formula & space group & case & method & remark & result & measured \\
\hline
R-Nb2O5 & - & ε_[100] = -1%, uniaxial & PET-OMat-S (machine-learned potential) & - & energy relative to the unstrained cell 0.724 meV/atom; uniaxial stress, positive in tension -1.603 GPa & - \\
WHfSe2Te2 & P-6m2, No. 187 & - & SCAN & - & computed band gap 0.00 eV & - \\
ZrTa3Si4 & Pmm2, No. 25 & - & MACE-MPA-0 (machine-learned potential) & doubtful: it relaxed to a cell whose proportions differ from the given one's by over 8% & lowest optical phonon at the zone centre (negative if imaginary) -61.87 cm⁻¹ & - \\
TaNbP2 & Imm2, No. 44 & -2% equibiaxial strain in (010) & HSEsol & - & computed band gap 0.00 eV & - \\
Zr2VRu3Si3 & Amm2, No. 38 & +2.4% equibiaxial strain in (001) & PBEsol & - & density of states within about 0.2 eV of the Fermi level 0.698 states/eV per atom; spin polarisation near the Fermi level 23.17 %; largest spin moment on one atom 0.935 μB & - \\
Ba4FeNiO8 & Pc, No. 7 & +2.25% biaxial (001) strain at constant perpendicular cell length & CHGNet 0.3.0 (machine-learned potential) & - & energy relative to the unstrained cell 5.810 meV/atom; mean in-plane stress, positive in tension 2.310 GPa & - \\
Cs2Ge2Cl3Br3 & P-4m2, No. 115 & under 2 GPa & PBE & - & computed band gap 0.54 eV & - \\
BaSr2Sn3O9 & P-3m1 & - & rigid-ion Morse (force field) & - & elastic constant C44 92.20 GPa; Poisson's ratio (Hill average) 0.251; longitudinal speed of sound in a polycrystal 6.490 km/s; transverse speed of sound in a polycrystal 3.740 km/s; elastic Debye temperature 517.2 K & - \\
La2Y2Lu2O9 & P3m1, No. 156 & ε_[0001] = -2.4%, uniaxial & r2SCAN & - & mean transverse strain 0.645 % & - \\
ferroelectric LiTaO3 & R3c & -2% uniaxial strain along [11-20] & PBEsol & - & mean transverse strain 0.436 % & - \\
Ga8P3NAs4 & R3m & +0.75% biaxial strain in the (0001) plane & GFN1-xTB (tight binding) & - & volume 22.2 Å³/atom & - \\
Si8CGe7 & C2 & - & PET-MAD-S 1.6 (machine-learned potential) & - & volume 19.5 Å³/atom & - \\
InGaS2 & - & sheet, +3% uniaxial strain in its plane, at right angles to a shortest lattice vector, other dimensions held & LDA & - & computed band gap 1.51 eV & - \\
ZrSSe & - & two-dimensional (2D) nanosheet & PET-MAD-S 1.6 (machine-learned potential) & - & mean in-plane Young's modulus of the sheet 69.95 N/m & - \\
NbTiO4 & Cmmm, No. 65 & - & PBE & - & lattice constant a 6.683 Å; lattice constant b 6.825 Å; lattice constant c 2.984 Å; density 4.997 g/cm³; mean distance to the nearest neighbour 2.003 Å & - \\
HfTaSi & Pnma & - & SevenNet-l3i5 (machine-learned potential) & without LO-TO splitting & highest zone-center phonon frequency 379 cm-1 & - \\
hexagonal InN & - & - & r2SCAN & - & volume 15.6 Å³/atom & volume = 15.39 Å³/atom (diffraction) \\
NbSe2 & - & two-dimensional (2D) nanosheet, in-plane uniaxial ε = +1.5%, ⊥ shortest lattice translation & optB88-vdW & without LO-TO splitting & highest zone-center phonon frequency 280 cm-1 & - \\
Li3PS2Se2 & P-42m & Cmm2 order with 57% unlike pairs & PBE & doubtful: the cells may differ in a second way, such as a distortion that only some of them made, so their differences needn't come from the stated change & density 2.632 g/cm³; mean distance to the nearest neighbour 2.277 Å; lattice constant a 5.768 Å; lattice constant c 10.39 Å & - \\
Cr3Si & Fm-3m, No. 225 & - & r2SCAN & doubtful & net magnetic moment 0.50 μB/atom & - \\
hexagonal diamond Si & - & - & PBEsol & - & mean electron effective mass 0.27 m_e & Si (Fd-3m): electron mass = 0.26 mₑ (a conductivity mass) \\
hexagonal CrSi2 & - & - & r2SCAN & - & elastic constant C33 457.8 GPa; elastic constant C44 170.6 GPa; Poisson's ratio (Hill average) 0.183; longitudinal speed of sound in a polycrystal 9.386 km/s; transverse speed of sound in a polycrystal 5.847 km/s; elastic Debye temperature 847.9 K & C33 = 385.2 GPa (single crystal), C44 = 149.1 GPa (single crystal), Poisson's ratio = 0.18, Debye temperature = 793 K (single crystal, from elastic constants, from the single-crystal elastic constants of Nakamura) \\
NiFe2Co & I4/mmm, No. 139 & - & PBEsol & - & mean Fermi velocity 2.732 10⁵ m/s; largest spin moment on one atom 2.505 μB; Drude plasma energy (mean over directions) 5.863 eV; Drude plasma energy (in the basal plane) 6.128 eV; Drude plasma energy (along c) 5.293 eV; resistivity times mean free path, ρλ (mean over directions) 6.508 10⁻¹⁶ Ω m² & - \\
SiSb2O7 & P63/m, No. 176 & - & r2SCAN & - & computed smallest direct gap 2.581 eV & - \\